First-principles data

With PET-OMat-S (machine-learned potential), we obtain for AlIn2N2Sb (P3m1, No. 156) an elastic constant C11 of 140.2 GPa, an elastic constant C12 of 69.96 GPa, an elastic constant C13 of 19.97 GPa, an elastic constant C33 of 99.72 GPa and an elastic constant C44 of -4.34 GPa.
Calculations on KMgMnF6 (Imma) with PBE+U yield a lattice constant a of 7.189 Å, a lattice constant b of 7.717 Å and a lattice constant c of 10.07 Å.
With DFT-PBEsol, we obtain for Al2LuScO6 (P-3m1, No. 164) a mean electron effective mass of 0.41 electron masses.
With DFT-PBEsol, we obtain for LaAuAl (P63/mmc) a density of states within about 0.2 eV of the Fermi level of 1.033 states/eV per atom.
With DFT-PBE, we obtain for Bi2ZnMnNa2 (P-4m2, No. 115) a formation energy of -0.15 eV per atom.
Calculations on ordered Hf0.5Zr0.5TaSe4 (P2/m, No. 10) ((001) plane strained biaxially by +4.5%) with rev-vdW-DF2 yield a volume of 24.9 Å³ per atom.
Calculations on ordered Sn0.5Ge2.5Pb2 (I-4, No. 82) with DFT (r2SCAN) yield a density of 6.966 g/cm³, a mean distance to the nearest neighbour of 2.704 Å, a lattice constant a of 9.956 Å, a lattice constant c of 6.304 Å and a mean distance from the Pb site to its 4 nearest neighbours of 2.743 Å.
With DFT-PBE, we obtain for perovskite potassium zinc trifluoride (uniaxial [001] strain of -0.75%) a volume of 14.0 Å³ per atom. When unstrained KZnF3 (Pm-3m) is measured, the volume is 13.29 Å³/atom (diffraction).